First-principles data

strontium orthosilicate (Sr2SiO4) [P21/m]
functional: DFT-HSE06
remark: doubtful: it includes the strain energy of another functional's geometry
formation energy: -3.06 eV/atom
experimental value: Sr2SiO4 (phase not stated): formation enthalpy = -2304.5 kJ/mol (298 K)

Ga3P2As [C222]
functional: DFT-r2SCAN
formation energy: -0.50 eV/atom

lithium orthovanadate (Li3VO4) [C2/m]
functional: DFT-r2SCAN
formation energy: -2.39 eV/atom

antiperovskite La3InO [Pm-3m]
functional: DFT-r2SCAN
formation energy: -1.63 eV/atom

Li2SnGeSe3S [Cm]
functional: DFT-r2SCAN
formation energy: -0.81 eV/atom

TiPS [P4/nmm]
functional: SCAN
remark: doubtful: it includes the strain energy of another functional's geometry
formation energy: -1.11 eV/atom

Na2SnBr4 [Cmmm]
functional: rev-vdW-DF2
formation energy: -1.46 eV/atom

RbKAu2Se2 [P-3m1]
functional: DFT (LDA)
formation energy: -0.64 eV/atom

ZrRhPtAu [Pmmm]
functional: r2SCAN+SOC
formation energy: -0.85 eV/atom

ordered Sn0.125Si0.875 [Cmm2]
functional: PET-OMAD-S (machine-learned potential)
formation energy: 0.15 eV/atom

PtAl [P3m1]
functional: WC
formation energy: -0.57 eV/atom
experimental value: PtAl (P213): formation enthalpy = -199.9 kJ/mol (quoted from the de Boer and Pretorius compilations)

TiTa3Nb2C6 [P3m1]
functional: MACE-MPA-0 (machine-learned potential)
formation energy: -0.67 eV/atom

Ag2O [Pnma]
functional: MACE-MPA-0 (machine-learned potential)
formation energy: -0.05 eV/atom
experimental value: Ag2O (Pn-3m): formation enthalpy = -31.1 kJ/mol, or -0.107 eV/atom (298.15 K)

Pt5Sn [P-62m]
functional: r2SCAN+D3(BJ)
formation energy: -0.21 eV/atom

La3LuS4F4 [Imm2]
functional: DFT-r2SCAN
formation energy: -3.35 eV/atom

ZnGeO3 [R-3c]
functional: MACE-MPA-0 (machine-learned potential)
formation energy: -1.51 eV/atom

WFe5 [P-62m]
functional: DFT-PBEsol
formation energy: 0.02 eV/atom

In4SbPBi2 [I-4]
functional: DFT-r2SCAN
formation energy: -0.17 eV/atom

Au2CdSiSeS2Te [Cm]
functional: DFT-r2SCAN
formation energy: -0.30 eV/atom

ZnLaScCd [F-43m]
functional: DFT-PBEsol
formation energy: -0.24 eV/atom

IrCoSi2 [Pmn21]
functional: optB88-vdW
formation energy: -0.52 eV/atom

SrCu2Ge [R-3m]
functional: DFT-PBEsol
formation energy: -0.28 eV/atom

RbLiMgS2 [I-4m2]
functional: DFT (LDA)
formation energy: -1.48 eV/atom

In4GaP3Bi2 [Imm2]
functional: DFT-PBEsol
formation energy: -0.05 eV/atom

TaBS [R-3m]
functional: SevenNet-0 (machine-learned potential)
remark: doubtful: it includes the strain energy of another functional's geometry
formation energy: -0.86 eV/atom

FeGa [Pm-3m]
functional: DFT-r2SCAN
formation energy: 0.11 eV/atom

Ta3NbAsP3 [Cm]
functional: MS1
remark: doubtful: it includes the strain energy of another functional's geometry
formation energy: -0.82 eV/atom

CuHf2Sb3 [P-4m2]
functional: r2SCAN-L
formation energy: -0.36 eV/atom

MgPtH4 [Immm]
functional: DFT-PBEsol
formation energy: -0.30 eV/atom

W2SiC [Imm2]
functional: RPA@r2SCAN
formation energy: 0.30 eV/atom

Ir2Cu3Al3 [P-62m]
functional: SCAN+rVV10
remark: doubtful: it includes the strain energy of another functional's geometry
formation energy: -0.54 eV/atom

ScAg2Zn [Fm-3m]
functional: DFT-PBEsol
formation energy: -0.26 eV/atom